Computed values

optB88-vdW gives PbMn2I6 (lead manganese iodide) [C2/m, No. 12] a ΔHf of -0.94 eV per atom.
optB88-vdW gives Mo4S5Se3 [Cm, No. 8] (remark: doubtful: it includes the strain energy of another functional's geometry) a ΔHf of -0.91 eV per atom.
HSE06 gives SnZrCl6 (tin zirconium chloride) [R-3, No. 148] a ΔHf of -1.61 eV per atom.
PBEsol predicts that BaGa2As2 (barium gallium arsenide) [R-3m, No. 166] has a ΔHf of -0.62 eV per atom.
AM05 predicts that MgPbSn4S6 (magnesium lead tin sulfide) [P2/m, No. 10] (remark: doubtful: it includes the strain energy of another functional's geometry) has a ΔHf of -0.52 eV per atom.
PET-OMat-S (machine-learned potential) gives Al5As2Sb3 [R3m, No. 160] a ΔHf of -0.24 eV per atom.
SevenNet-0 (machine-learned potential) predicts that intermetallic Fe2IrZn [P4/mmm, No. 123] has a ΔHf of -0.07 eV per atom.
rVV10 predicts that Zn6SeSTe4 [I222, No. 23] (remark: doubtful: it includes the strain energy of another functional's geometry) has a ΔHf of -0.37 eV per atom.
PET-OMat-S (machine-learned potential) gives Ga2Al4InP7 (gallium aluminum indium phosphide) [Cm, No. 8] a ΔHf of -0.51 eV per atom.
HSE06 gives intermetallic NiCuAl2 [Fm-3m, No. 225] a ΔHf of -0.49 eV per atom.
Measurements on CuInTe2 (I-42d) find a formation enthalpy of -107.1 kJ/mol. LDA gives CuInTe2 (copper indium telluride) [I-42d, No. 122] a ΔHf of -0.24 eV per atom.
r²SCAN predicts that intermetallic In5Sn [Cmmm, No. 65] has a ΔHf of 0.04 eV per atom.
r²SCAN predicts that intermetallic Sc2AlIn [Fm-3m, No. 225] has a ΔHf of -0.48 eV per atom.
LDA gives Zn4GaSi [Pmmm] (remark: doubtful: it includes the strain energy of another functional's geometry) a ΔHf of 0.14 eV per atom.
r²SCAN gives Ti2GaN MAX phase a ΔHf of -1.33 eV per atom.
r2SCAN+rVV10 predicts that BaBi2Te4 (barium bismuth telluride) [R-3m, No. 166] has a ΔHf of -0.73 eV per atom.
vdW-DF-cx gives W4C3 (tungsten carbide) [Cmmm, No. 65] (remark: doubtful: it includes the strain energy of another functional's geometry) a ΔHf of 0.03 eV per atom.
SCAN gives intermetallic TaRhCu2 [I4/mmm, No. 139] a ΔHf of -0.18 eV per atom.
LDA predicts that AlSeF [C2/m, No. 12] (remark: doubtful: it includes the strain energy of another functional's geometry) has a ΔHf of -1.97 eV per atom.
HSE06 gives Sc3HfSn2C2 [P3m1] (remark: doubtful: it includes the strain energy of another functional's geometry) a ΔHf of -0.84 eV per atom.
PBEsol predicts that CdSnTe2 [R-3m] has a ΔHf of -0.29 eV per atom.
r²SCAN predicts that CaRu3B2 [P6/mmm] has a ΔHf of -0.29 eV per atom.
HSE06 gives YCuTe2 (yttrium copper telluride) [P3m1, No. 156] a ΔHf of -1.13 eV per atom.
r2SCAN+D3(BJ) gives Al2SiSe [I-42d, No. 122] a ΔHf of -0.35 eV per atom.
r²SCAN predicts that intermetallic CoRuAu2 [I-4m2, No. 119] has a ΔHf of 0.30 eV per atom.
PBEsol predicts that WNbS3Te [P3m1, No. 156] (remark: doubtful: it includes the strain energy of another functional's geometry) has a ΔHf of -0.81 eV per atom.
PBEsol gives SrSc2S2Se2 [Cccm, No. 66] a ΔHf of -1.75 eV per atom.
MACE-MPA-0 (machine-learned potential) gives Rb2KTlI4 (rubidium potassium thallium iodide) [P2/m, No. 10] a ΔHf of -1.42 eV per atom.
PET-MAD-S 1.6 (machine-learned potential) predicts that KSbTe2 [R3m, No. 160] has a ΔHf of -0.63 eV per atom.
HSE06 gives NaSr2LaS4 [P2/m] a ΔHf of -2.16 eV per atom.
PET-OMAD-S (machine-learned potential) gives Cd2Si (cadmium silicide) [Fm-3m, No. 225] a ΔHf of 0.19 eV per atom.
In experiments on La2O2S (P-3m1), the formation enthalpy is -1724 kJ/mol (powder, average of compiled experimental values). LDA predicts that La2O2S [Pnnm, No. 58] has a ΔHf of -3.28 eV per atom.